First-principles data

Al7InN4P4 (Cm), +3% biaxial strain in the (010) plane | LDA | calculated band gap: 0.00 eV
SnBiSbTe$_4$ (R3m) | rVV10 (remark: doubtful: the gap is so narrow that the bands may be inverted) | hole mass (harmonic mean over directions): 0.080 m_e
CdZn3SeTe3 (P3m1), at 3 GPa | Stillinger-Weber (force field) | lowest optical phonon at the zone centre (negative if imaginary): 41.75 cm⁻¹
monoclinic InGaO3 (C2/m) | mBJ | calculated smallest direct gap: 3.252 eV [expt.: band gap = 3.3 eV (β-Ga2O3 type, approximate)]
PbSnSeTe (P4/mmm), +2.4% biaxial strain in the (001) plane | PBE | lattice constant a: 4.589 Å | lattice constant c: 6.280 Å | density: 6.684 g/cm³ | mean distance to the nearest neighbour: 3.140 Å | shortest distance from Sn to its first shell of neighbours: 3.140 Å | longest distance from Sn to its first shell of neighbours: 3.245 Å
InBNP (P3m1) | PBEsol | formation energy: -0.20 eV per atom
TaS (P-6m2) | MS2 | volume: 15.2 Å³ per atom
Ge$_4$WSnO$_8$ (P2/m) | RPBE (remark: doubtful: it includes the strain energy of another functional's geometry) | formation energy: -1.13 eV per atom
WMoSe2Te2 (P-6m2) | rev-vdW-DF2 | bulk modulus: 46 GPa
Cu$_2$AsF (P$\bar{4}$m2) | vdW-DF-cx | density of states within about 0.2 eV of the Fermi level: 0.242 states/eV per atom | mean Fermi velocity: 6.858 10⁵ m/s | elastic constant C11: 78.55 GPa | elastic constant C12: 47.86 GPa | elastic constant C13: 83.26 GPa | elastic constant C33: 200.6 GPa
NdOBr (Cmme), +1.5% uniaxial strain along [100] | PBEsol | volume: 19.6 Å³ per atom [expt.: unstrained NdOBr (P4/nmm): volume = 20.49 Å³/atom (diffraction)]
Sr$_3$CdF$_8$ (Pm$\bar{3}$m) | GLLB-SC | hole mass (harmonic mean over directions): 3.751 m_e
ZrTi3O8 (Cm) | PBE | volume: 12.9 Å³ per atom
InAl$_2$N$_3$ (Cc), -1.5% biaxial strain in the (001) plane | PBEsol | longest distance from In to its first shell of neighbours: 2.148 Å | strain normal to the (001) plane: 0.973 %
FeNbSe4 (Cm), +0.5% biaxial strain in the (100) plane | r2SCAN (remark: doubtful: it includes the strain energy of another functional's geometry) | energy relative to the unstrained cell: -2.631 meV/atom
Ba2ZrTiO6 (Pmm2), at 6 GPa | PBEsol | volume: 13.3 Å³ per atom